Simulation summary

formula; symmetry; case; functional; result; observed
orthorhombic SnPtO4(100) surface; #65; film thickness 6.5 Å; HSEsol; calculated smallest direct gap 1.786 eV; -
tetragonal Rb2CuAuCl6(100) surface; #139; film thickness 14.0 Å; r²SCAN; calculated smallest direct gap 0.651 eV; -
trigonal RaCoO6At; #149; -; HSE06; calculated smallest direct gap 2.915 eV; -
orthorhombic TlCNS(010) surface; #57; film thickness 10.0 Å; TM; calculated smallest direct gap 2.425 eV; -
orthorhombic titanium trisulfide; #63; nanosheet, 2 ML; HISS; "calculated smallest direct gap 1.412 eV; reciprocal of the direction-averaged inverse hole effective mass 0.431 m₀"; bulk TiS3 (P21/m): band gap 1.07 eV (optical absorption)
monoclinic CoVO4(100) surface; #12; film thickness 11.0 Å; HSE06; calculated smallest direct gap 2.930 eV; -
trigonal RbScHgBr6(11-20) surface; #149; film thickness 7.1 Å; HSE06; calculated smallest direct gap 3.886 eV; -
KCNS; Pbcm; (010) surface, 6.6 Å film; GGA-PBEsol; calculated smallest direct gap 4.320 eV; -